Q: What does HSE06@PBE give for NaBiZr2O6 [Pmm2]?
A: The calculated minimum vertical band gap is 4.918 eV.

Q: What does DFT-PBE give for monoclinic Sc3Al5N8 [Cm]?
A: The hole effective mass (harmonic mean over directions) is 2.646 m_e.

Task: estimate the DFT-HSE06 result for příbramite (CuSbSe2) [Pnma].
Answer: calculated bandgap energy 1.2 eV
Measurements on it find a band gap of 1.04 eV (powder, diffuse reflectance).

Q: What does PET-OMAD-S (machine-learned potential) give for tetragonal InBSb2 [P-4m2] ((001) plane strained biaxially by +1%) (remark: without LO-TO splitting)?
A: The maximum zone-center phonon frequency (no LO-TO splitting) is 483 cm^-1.

Q: What does DFT-PBEsol give for CdHg2S3 [Cm]?
A: The S-site bond length averaged over the 4 nearest neighbours is 2.542 Å.

Task: estimate the SevenNet-l3i5 (machine-learned potential) result for ZrMoSi4 [P2] (+0.8% uniaxial strain along [001]).
Answer: strain energy 0.419 meV per atom and uniaxial normal stress (compression negative) 1.100 GPa

Task: estimate the GW (G0W0 from PBE) result for GaAl3P2As2 [Pm] (+0.8% uniaxial strain along [001]).
Answer: calculated minimum vertical band gap 2.064 eV

Task: estimate the DFT-PBEsol result for monoclinic Zn2GeSiN4 [Pc] (uniaxial strain ε = -1.2% along [001]).
Answer: strain energy 1.432 meV per atom and uniaxial normal stress (compression negative) -3.417 GPa

Q: What does DFT-PBEsol give for tetragonal NaLaTi2O6 [P4/mmm]?
A: The lattice parameter along the a axis is 3.851 Å, the lattice constant c is 7.793 Å, the density ρ is 5.082 g/cm3, the mean nearest-neighbour (NN) spacing is 2.077 Å, the shortest bond length from O to its first coordination sphere is 1.879 Å and the d_max from O to its first coordination shell is 2.017 Å.

Q: What does SevenNet-l3i5 (machine-learned potential) give for BaZrPb2Se7 [Imma] (at 1.5 GPa)?
A: The atomic volume is 31 A^3/atom.

Task: estimate the DFT-PBEsol result for GaAlP2 [Pmn21] (-3% biaxial strain in the (001) plane) (remark: without LO-TO splitting).
Answer: maximum zone-center phonon frequency (no LO-TO splitting) 465 cm^-1

Q: What does DFT-PBEsol give for monoclinic Sr2AlTaTe6 [C2/m]?
A: The density ρ is 6.174 g/cm3, the mean nearest-neighbour (NN) spacing is 2.854 Å, the lattice parameter along the a axis is 12.82 Å, the b-axis lattice constant is 7.418 Å, the lattice constant c is 7.915 Å and the β (conventional cell) is 124.8 degrees.

Task: estimate the PET-OMat-S+D3(BJ) (machine-learned potential) result for monoclinic W4Se7Te [Cm].
Answer: atomic volume 21 A^3/atom

Q: What does GFN1-xTB (tight binding) give for In3AlN4 [Pm] (+1% uniaxial strain along [100])?
A: The strain energy is 0.545 meV per atom and the uniaxial normal stress (compression negative) is 1.105 GPa.

Q: What does DFT-PBE give for orthorhombic NiCuZn2 [Pmmm] (+2.4% equibiaxial strain in (010), other strain components zero) (remark: doubtful)?
A: The strain energy is 11.14 meV per atom.

Task: estimate the DFT-HSE06 result for shandite Ni3Pb2S2 ((0001) plane strained biaxially by -1.5%).
Answer: calculated bandgap energy 0.0 eV